Computed values

When LiLuF4 (I41/a) is measured, the band gap is 11.0 eV (scheelite) and the density is 6.19 g/cm³ (scheelite, single crystal). According to HSE06 hybrid DFT, lithium lutetium fluoride (space group I41/a, no. 88) has a calculated direct gap Eg^dir of 10.03 eV, a mass density of 6.14 g/cc and an energy above the convex hull of competing phases of -36 meV/atom. According to HSE06 hybrid DFT, LiBa2AuSb2 (space group P-6m2, no. 187) has a calculated direct gap Eg^dir of 0.11 eV. At the HSE06 hybrid DFT level, cesium niobate (space group P4mm, no. 99) shows a calculated direct gap Eg^dir of 3.99 eV. According to PBE0, KCO2F (space group Pna21) has a calculated direct gap Eg^dir of 7.92 eV, a mass density of 2.05 g/cc and an energy above the convex hull of competing phases of 21 meV/atom. At the HSE06 hybrid DFT level, CsAuTe2 (space group P4/mbm, no. 127) shows a calculated direct gap Eg^dir of 1.76 eV. According to HSE06 hybrid DFT, KYZnO3 (space group P63mc, no. 186) has a calculated direct gap Eg^dir of 4.00 eV, a mass density of 4.55 g/cc and an energy above the convex hull of competing phases of 28 meV/atom. At the r2SCAN+rVV10 level, BaZn(CO3)F2 (space group P63/m, no. 176) shows a calculated direct gap Eg^dir of 5.81 eV. At the HSE06 hybrid DFT level, delafossite CuTaN2 (space group R-3m) shows a calculated direct gap Eg^dir of 1.74 eV. At the HSE06 hybrid DFT level, RbLiMnO2 (space group I-4m2, no. 119) shows a calculated direct gap Eg^dir of 2.77 eV. According to HSE06 hybrid DFT, Tl2PdBr6 (space group Fm-3m, no. 225) has a calculated direct gap Eg^dir of 1.16 eV. According to r2SCAN+U, NaFePd2O6 (space group P21/m) has a calculated direct gap Eg^dir of 0.86 eV. According to HSE06 hybrid DFT, Rb2PtTe (space group Cmcm, no. 63) has a calculated direct gap Eg^dir of 1.41 eV. At the r2SCANh level, Be4In5Ir3S16 (space group P-1) shows a calculated direct gap Eg^dir of 2.25 eV and a mass density of 5.36 g/cc. At the HSE06 hybrid DFT level, ordered InTe0.5S0.5 (space group R3m, no. 160) shows a calculated direct gap Eg^dir of 0.94 eV. At the HSE06 hybrid DFT level, KTlS2 (space group I4/mcm, no. 140) shows a calculated direct gap Eg^dir of 2.44 eV, a mass density of 4.76 g/cc and an energy above the convex hull of competing phases of 25 meV/atom. According to HSE06 hybrid DFT, Bi2O2(SeO3) (space group Cmc21) has a calculated direct gap Eg^dir of 3.34 eV. At the HSE06 hybrid DFT level, Ba4O2TeSe (space group P4mm) shows a calculated direct gap Eg^dir of 2.75 eV. At the HSE06 hybrid DFT level, Rb2HgS2 (space group Ibam, no. 72) shows a calculated direct gap Eg^dir of 2.51 eV. At the HSE06 hybrid DFT level, AuPH (space group C2/c, no. 15) shows a calculated direct gap Eg^dir of 4.11 eV. According to HSE06 hybrid DFT, NaTlF4 (space group I41/amd, no. 141) has a calculated direct gap Eg^dir of 4.15 eV. At the r2SCAN+rVV10 level, Na2SnSe3 (space group C2/m, no. 12) shows a calculated direct gap Eg^dir of 1.37 eV. According to HSE06 hybrid DFT, V2MoO8 (space group C2/m, no. 12) has a calculated direct gap Eg^dir of 1.81 eV. As measured, CsCu2Br3 (Cmcm) has an optical gap of 3.89 eV (powder, photoluminescence excitation peak at room temperature). According to r2SCAN+rVV10, CsCu2Br3 (space group Cmcm, no. 63) has a calculated direct gap Eg^dir of 1.88 eV. According to r2SCAN meta-GGA, ZnAuF5 (space group P-1, no. 2) has a calculated direct gap Eg^dir of 2.39 eV. At the HSE06 hybrid DFT level, K2CuSb (space group Cmcm, no. 63) shows a calculated direct gap Eg^dir of 1.98 eV. In experiments on V2O3 (C2/c), the band gap is 0.6 eV (at an unstated temperature). In experiments on V2O3 (corundum, R-3c), the density is 4.87 g/cm³ (given as specific gravity). At the r2SCANh level, vanadium sesquioxide (space group Ibca, no. 73) shows a calculated direct gap Eg^dir of 1.43 eV and a mass density of 4.84 g/cc. According to HSE06 hybrid DFT, Cs2BeSiO4 (space group Imm2, no. 44) has a calculated direct gap Eg^dir of 6.34 eV. According to r2SCAN meta-GGA, beta-magnesium sulfate has a calculated direct gap Eg^dir of 6.69 eV. At the HSE06 hybrid DFT level, K4PdSe5 (space group Pmma, no. 51) shows a calculated direct gap Eg^dir of 1.70 eV. At the HSE06 hybrid DFT level, sodium selenide (space group P-62m, no. 189) shows a calculated direct gap Eg^dir of 2.36 eV. At the HSE06 hybrid DFT level, Li4H(NH2)3 (space group P1, no. 1) shows a calculated direct gap Eg^dir of 5.69 eV, a mass density of 1.08 g/cc and an energy above the convex hull of competing phases of 14 meV/atom. In the lab, EuMg2Bi2 (P-3m1) shows a band gap of 0.3 eV (powder, thermal gap from Arrhenius fit of intrinsic resistivity). According to HSE06 hybrid DFT, EuMg2Bi2 (space group P-3m1) has a calculated direct gap Eg^dir of 1.03 eV.